Simulation summary

crystal & symmetry & system & functional & result & experimental value \\
\hline
aluminum & - & [111] axis strained uniaxially by -1.2% & LAK & volume 15.7 Å³/atom & unstrained Al (Fm-3m): volume = 16.60 Å³/atom (diffraction) \\
thallium(III) selenide & C2/c & - & DFT-r2SCAN & computed energy gap 0.00 eV & - \\